Simulation summary

With PBEsol, we obtain for ScInW2N6 in Pm, monoclinic (-2% biaxial strain in the (100) plane) (remark: without LO-TO splitting) a highest optical phonon frequency at Γ of 968 cm-1. Calculations on TiNb2MoN4 in Pmm2, orthorhombic with PBEsol yield a lowest q = 0 optical phonon frequency ν_opt (minus sign if imaginary) of 187.9 cm-1, an electron-phonon coupling strength λ of 0.196 and a mean free path of electrons at 300 K of 11.15 nm. With r2SCAN, we obtain for AuSnSb in F-43m a volume of 26 Å³ per atom. With OFR2, we obtain for Ni2Au in I4/mmm, tetragonal an electronic DOS in a window of about ±0.2 eV centered on the Fermi energy of 1.129 states/eV per atom, an average electron speed at the Fermi level of 2.903 10⁵ m/s, a spin polarisation near the Fermi level of -69.17 % and a max. atomic spin moment ms of 0.588 μ_B. Calculations on CaNiIn2 in Cmcm, orthorhombic with r2SCAN yield a volume of 21 Å³ per atom. With SCAN+rVV10, we obtain for ScZn2SbS5O in P1, triclinic (remark: doubtful: it includes the strain energy of another functional's geometry) a formation energy per atom of -1.1 eV per atom. Calculations on MnOsSi4 in P4/mmm, tetragonal with TM yield a volume of 14 Å³ per atom. With WC, we obtain for MgLa2 in I4/mmm, tetragonal (remark: doubtful: it includes the strain energy of another functional's geometry) a formation energy per atom of 0.0 eV per atom. With r²SCAN+D3(BJ), we obtain for Zr3S3Se2Te in R3 a lowest q = 0 optical phonon frequency ν_opt (minus sign if imaginary) of 68.74 cm-1. With HSE06, we obtain for LaScAuSi2 in I-4m2, tetragonal an electronic DOS in a window of about ±0.2 eV centered on the Fermi energy of 0.400 states/eV per atom. With SevenNet-0 (machine-learned potential), we obtain for Na2LiO9 in Imm2, orthorhombic (remark: doubtful: it relaxed to a cell whose proportions differ from the given one's by over 8%) a Debye temperature ΘD from the average sound velocity of 246.0 K. Calculations on Sn3Pb5O12 in P1, triclinic with r2SCAN yield a CBM effective mass of 2.08 mₑ. Calculations on Pt2CuGa in P4/mmm, tetragonal (on the lattice of Pt2CuAl) with AM05 yield an electronic DOS in a window of about ±0.2 eV centered on the Fermi energy of 0.189 states/eV per atom and an average electron speed at the Fermi level of 5.836 10⁵ m/s. With PET-OMAD-S (machine-learned potential), we obtain for In4AlSb3P2 in Cm, monoclinic a formation energy per atom of -0.1 eV per atom. Calculations on ordered Sn0.5Ge0.5 in P63mc, hexagonal with r2SCAN yield a length of lattice vector a of 4.317 angstrom, a unit-cell parameter c of 7.118 angstrom, a mass per unit volume of 5.530 g/cm3, a mean nearest-neighbour (NN) spacing of 2.649 angstrom, a shortest bond length from Ge to its first coordination sphere of 2.649 angstrom and a longest center-to-vertex distance in the Ge coordination polyhedron of 2.663 angstrom. With LDA, we obtain for LiSrP in P-6m2 (-2.4% biaxial strain in the (11-20) plane) a calculated band gap of 0.6 eV. Calculations on ZrPt5Sb in P4/mmm with PBEsol yield a volume of 17 Å³ per atom. Calculations on Ba2HfPtO6 in Fm-3m, cubic with LDA yield a formation energy per atom of -2.9 eV per atom. Calculations on RbTaAs2 in I-42d, tetragonal with PBEsol yield a CBM effective mass of 0.49 mₑ. With r2SCAN, we obtain for NaAlGeO4 in I-4, tetragonal (on the lattice of NaGaGeO4) a mean nearest-neighbour (NN) spacing of 1.846 angstrom and an average distance from the Al site to its 4 nearest neighbors of 1.751 angstrom. With r2SCAN, we obtain for TiW2C2 in Immm, orthorhombic (on the lattice of TiNb2C2) an electronic DOS in a window of about ±0.2 eV centered on the Fermi energy of 0.456 states/eV per atom. With HSE06, we obtain for ordered ZnTe0.75Se0.25 in Cm, monoclinic a calculated band gap of 2.0 eV. Calculations on In2Al2P3As in P-4m2 (+3% uniaxial strain along [110]) with HSE06 yield a mean transverse normal strain of -0.980 %. Calculations on ordered Ga0.4Al0.6P in C2, monoclinic (on the lattice of Ga2Al3As5) with BEEF-vdW yield a calculated band gap of 1.5 eV. With r²SCAN+D3(BJ), we obtain for SrSbAs in P3m1, trigonal (on the lattice of BaSbAs) an electronic DOS in a window of about ±0.2 eV centered on the Fermi energy of 0.249 states/eV per atom. Calculations on HgZn2Te3 in Imm2, orthorhombic with DD-r²SCANH yield a calculated minimum direct energy gap of 1.407 eV. With PBEsol, we obtain for ordered Ga0.5Al0.5N in R3m, rhombohedral (at 2 GPa) a volume of 11 Å³ per atom. Calculations on In3B3As4Sb2 in P3m1 with PET-OMat-S (machine-learned potential) yield a lowest q = 0 optical phonon frequency ν_opt (minus sign if imaginary) of 27.31 cm-1. With r2SCAN, we obtain for ordered Mg0.2Zn0.8Se in I-4m2, tetragonal a volume of 23 Å³ per atom. With HSE12s, we obtain for PtCd3 in P4/mmm, tetragonal (on the lattice of PtAu3) a calculated band gap of 0.0 eV. Calculations on Ba3Lu4O9 in R3, rhombohedral (+2.4% biaxial strain in the (10-10) plane) with MACE-MPA-0 (machine-learned potential) yield a volume of 17 Å³ per atom. Experiment gives unstrained Ba3Lu4O9 (R3) a volume of 16.24 Å³/atom (diffraction). With PBEsol+DMFT, we obtain for WRuCoPt in Pmmm, orthorhombic a calculated band gap of 0.0 eV.